Calculations on anatase (TiO₂) (-1% biaxial strain in the (001) plane) with B3LYP yield a calculated direct band gap of 4.412 eV. Experimentally, unstrained TiO2 (anatase, I41/amd) has a smallest direct gap of 3.98 eV (experiment quoted from earlier work).